DFT results

1. Sn₃Si₅GeC₃ (space group Cm), -1.5% biaxial strain parallel to (001): PET-OMAD-S (machine-learned potential) V/N 17.6 Å³/atom
2. CsSnF2Br (space group Cm), -1.5% uniaxial strain along [010]: PBEsol V/N 29.4 Å³/atom
3. GeSnSTe (space group C2/m): SevenNet-l3i5 (machine-learned potential) V/N 26.0 Å³/atom
4. LaScZn₄ (space group P6/mmm): SevenNet-0 (machine-learned potential) V/N 20.2 Å³/atom
5. La3ZnAl3Si2 (space group P-62m): PET-OMat-S (machine-learned potential) V/N 22.5 Å³/atom
6. PSI (space group C2/m): rVV10 V/N 26.7 Å³/atom
7. LiCaBO₃ (lithium calcium borate) (space group P1̄): MACE-MPA-0+D3(BJ) (machine-learned potential) V/N 11.2 Å³/atom; vs observed: LiCaBO3 (Pbca): volume = 10.30 Å³/atom (diffraction)
8. SrTaO3 (space group P4/mbm): PBEsol V/N 13.0 Å³/atom
9. InGeSbI₆ (space group P312): r²SCAN+SOC V/N 43.0 Å³/atom
10. BaIrRhO6 (space group P312), -1% uniaxial strain along [0001]: LDA V/N 14.1 Å³/atom
11. TiCoCuAl (space group Pmm2): SOGGA V/N 12.7 Å³/atom
12. SiGe₂ (space group C222₁): r2SCAN V/N 20.0 Å³/atom
13. Ba₄Ga₄AlSi₃ (space group I4̄2m): PBEsol V/N 26.5 Å³/atom
14. HfSn2S3Se3 (space group P3m1): optB88-vdW V/N 24.9 Å³/atom
15. In₂Si₂O₇ (indium disilicate) (space group C2/m), ε_[001] = -2%, uniaxial: r²SCAN+D3(BJ) V/N 11.8 Å³/atom; vs observed: unstrained In2Si2O7 (C2/m): volume = 11.89 Å³/atom (300 K, diffraction)
16. As₂Se₃ (arsenic selenide) (space group R3̄m): HSE06+D3 V/N 22.8 Å³/atom; vs observed: As2Se3 (P21/c): volume = 25.93 Å³/atom (diffraction)
17. InAl₄As₄Sb (space group I4̄m2): PET-MAD-S 1.6 (machine-learned potential) V/N 25.2 Å³/atom
18. Sc2InN3 (space group P-3m1): r2SCAN V/N 11.9 Å³/atom
19. tiemannite (mercuric selenide), -3% biaxial strain parallel to (111): r2SCAN V/N 28.7 Å³/atom; vs observed: unstrained HgSe (F-43m): volume = 28.15 Å³/atom (diffraction)
20. ZrVS₃Se (space group P3m1): r²SCAN+rVV10 V/N 21.1 Å³/atom
21. FeRh2In (space group P4/mmm), at 3 GPa: HSE06 V/N 14.8 Å³/atom
22. CsLiTeCl₆ (space group P312), pressurized to 2 GPa: PBEsol V/N 29.0 Å³/atom
23. In₆Al₂O (space group Fm3̄m): SevenNet-0 (machine-learned potential) V/N 23.1 Å³/atom
24. γ-indium monoselenide: PET-OMAD-S+D3(BJ) (machine-learned potential) V/N 27.3 Å³/atom
25. WIr₂Rh (space group Cmcm): HSE06 V/N 14.1 Å³/atom
26. wurtzite cadmium(II) oxide: r2SCAN V/N 16.5 Å³/atom; vs observed: CdO (Fm-3m): volume = 12.94 Å³/atom (diffraction)
27. Pt₂Cu (space group C2/c): HSE12 V/N 14.2 Å³/atom
28. MgZrP₂ (space group R3̄m): PBEsol V/N 18.5 Å³/atom
29. GdScO2 (space group R-3m): r²SCAN50 V/N 17.3 Å³/atom
30. LuNbSi (space group P4/nmm): LDA V/N 18.7 Å³/atom
31. GaAl3N3P (space group Cm), +3% biaxial strain in the (010) plane: HISS V/N 13.2 Å³/atom
32. PbTi2SnO6 (space group Amm2): PBEsol V/N 13.0 Å³/atom